Calculated properties

| compound | space group | system | measured | theory | remark | result |
|---|---|---|---|---|---|---|
| Cd2Pb3Sn3S8 | Pmm2 | +0.5% uniaxial strain along [100] | - | SevenNet-l3i5 (machine-learned potential) | - | cell volume per atom 24.8 Å³ per atom |
| 2H-AgInO2 | P6_3/mmc | - | AgInO2 (R-3m): volume = 14.63 Å³/atom (diffraction) | r2SCAN-L | - | cell volume per atom 15.0 Å³ per atom |
| AgLi2NaI4 | I-4 | - | - | DFT-HSE06 | - | ρ_calc 3.725 g/cm^3; mean NN distance 2.822 angstrom |
| VSi2 | Fm-3m | - | - | MGGAC | - | net spin moment 0.76 μB/atom |
| Cu2PtSc2 | I4/mmm | -1.6% uniaxial strain parallel to [110] | - | PET-OMat-S (machine-learned potential) | - | E_strain 2.182 meV atom⁻¹; uniaxial tensile stress (negative in compression) -2.659 GPa |
| moganite (SiO2) | - | -1.6% (010) biaxial strain | unstrained SiO2 (C2/c): volume = 12.67 Å³/atom (298 K, diffraction) | MACE-MPA-0 (machine-learned potential) | - | cell volume per atom 13.3 Å³ per atom |
| C6H4BrNO | P21 | at 2 GPa | - | DD-RSH-CAM | - | calculated Eg 3.96 eV |
| AlIn4P4Sb | Imm2 | under 4 GPa | - | DFT-PBEsol | doubtful | extinction coefficient at 589 nm 0.470; real refractive index (193 nm) 1.069 |